Calculated properties

NbCr2Se6 (C2/m, #12), sheet, 1L / DFT-r2SCAN (remark: doubtful: it includes the strain energy of another functional's geometry) / heat of formation -0.75 eV atom⁻¹
MgAl2SeS3 (Cm) / DFT-r2SCAN / heat of formation -1.33 eV atom⁻¹
HfPd2In (P4/mmm, #123) / DFT-r2SCAN / heat of formation -0.68 eV atom⁻¹
In5AlAs4Sb2 (Pm) / DFT-PBEsol / heat of formation -0.16 eV atom⁻¹
Mn8Co4SiGe3 (P-43m, #215) / DFT-PBEsol / heat of formation -0.25 eV atom⁻¹
Fe8Zn (I4/mmm) / DFT-HSE06 (remark: doubtful: it includes the strain energy of another functional's geometry) / heat of formation 0.02 eV atom⁻¹
Ti2CdAu (P21/m, #11) / DFT-PBEsol / heat of formation -0.25 eV atom⁻¹
Sc2AgGa (P4/mmm, #123) / SOGGA (remark: doubtful: it includes the strain energy of another functional's geometry) / heat of formation -0.48 eV atom⁻¹
Mg4CdHg5Te10 (C2, #5) / PET-MAD-S 1.6 (machine-learned potential) / heat of formation -0.60 eV atom⁻¹
Hg3Zn2Te5 (C2, #5) / vdW-DF3-opt2 (remark: doubtful: it includes the strain energy of another functional's geometry) / heat of formation -0.20 eV atom⁻¹
Ta2RuPdSn2 (I-42d) / DFT-PBEsol / heat of formation -0.27 eV atom⁻¹
Y3Ir2AgIn3 (P-62m) / optB88-vdW (remark: doubtful: it includes the strain energy of another functional's geometry) / heat of formation -0.65 eV atom⁻¹
Y3NiAlS7 (P63, #173) / DFT-r2SCAN / heat of formation -1.87 eV atom⁻¹
CsK3Te2Cl8I4 (P-4m2, #115) / WC / heat of formation -1.17 eV atom⁻¹
bismuth oxyselenide (Bi2O2Se) (C2/c, #15) / BEEF-vdW (remark: doubtful: it includes the strain energy of another functional's geometry) / heat of formation -0.91 eV atom⁻¹ [experimental value: Bi2O2Se (I4/mmm): formation enthalpy -437.7 kJ/mol (298 K, temperature dependence of measured decomposition pressure)]
Ca4MgTe3S2 (Imm2, #44) / DFT (LDA) (remark: doubtful: it includes the strain energy of another functional's geometry) / heat of formation -1.70 eV atom⁻¹